First-principles data

- Pb2ZrTiO6 (space group Pmm2): DFT-HSE06 computed bandgap 3.68 eV
- SrTiO3 (space group Amm2): PW91 computed bandgap 1.88 eV; vs observed: SrTiO3 (perovskite, Pm-3m): band gap 3.3 eV
- In2GaAlO6 (space group Cm): HSE06@PBE computed bandgap 3.46 eV
- Mg1 N2 Si1 (space group R-3m): HSE06@PBE computed bandgap 5.72 eV; vs observed: Mg1 N2 Si1 (wurtzite-type superstructure, orthorhombic, Pna21): band gap 5.6 eV (powder, X-ray absorption and emission spectroscopy)
- Al2 In1 N6 Sc3 (space group Amm2): DFT (LDA) computed bandgap 1.39 eV
- Br1 Cl1 I4 Rb2 Sn1 (space group I4mm): PBE0@PBE computed bandgap 1.97 eV
- Al3 C4 Zr2 (space group P6_3/mmc), +2% biaxial strain in the (11-20) plane: DFT-PBE computed bandgap 0.00 eV
- Ni: PBE+D2 computed bandgap 0.00 eV; vs observed: band gap 0 eV (a metal, no gap)
- PdCo2RuGe2 (space group P-6m2), at 20 GPa: BLYP computed bandgap 0.00 eV
- Na6 O8 Pb1 W1 (space group P2): DFT-r2SCAN computed bandgap 2.25 eV
- C1 Fe1 Mn2 Sn1 (space group P4/mmm), +3% uniaxial strain along [100]: DFT-r2SCAN computed bandgap 0.00 eV
- S2 Se4 Sn3 (space group R3), at 2 GPa: HSE06@PBE computed bandgap 0.98 eV
- Si3 Ti1 V4 (space group I4/mcm), -3% biaxial strain in the (001) plane: DFT-PBE computed bandgap 0.00 eV
- Mo1 Se1 Te1 (space group P6_3mc): GLLB-SC computed bandgap 1.11 eV
- antifluorite Na2O, +1.6% biaxial strain in the (110) plane: HSE06@PBE computed bandgap 3.38 eV
- Li3PS4 (space group I-42m), +1% uniaxial strain along [110]: RPBE+D3 computed bandgap 2.91 eV
- O2 Re1 (space group P4_2/mnm): DFT-PBEsol computed bandgap 0.00 eV
- ordered AlP0.375As0.25Sb0.375 (space group P3m1), on the lattice of Ga8P3As2Sb3: DFT-PBE (remark: doubtful: the gap is so narrow that the bands may be crossed or inverted) computed bandgap 0.09 eV
- cubic AlP: GW (G₀W₀@PBE) computed bandgap 2.37 eV; vs observed: band gap 2.5 eV (4 K, excitonic edge of the indirect gap)
- moissanite-6H (SiC), +0.8% biaxial strain in the (0001) plane: DFT-HSE06 computed bandgap 2.94 eV; vs observed: unstrained SiC (6H, P63mc): band gap 3.05 eV (298 K)
- Bi1 O2 Tb2 (space group I4/mmm), +3% biaxial strain in the (100) plane, other dimensions held: DFT-PBE computed bandgap 0.00 eV
- Ni1 Si4 W1 (space group R-3m), at 2.5 GPa: PW91 computed bandgap 0.00 eV
- ordered In0.5Ga0.5S (space group P-6m2): GW (G₀W₀@PBE) computed bandgap 1.94 eV
- ordered Ta1.5Nb0.5O5 (space group Pm), -2.4% biaxial strain in the (010) plane: TPSS computed bandgap 1.81 eV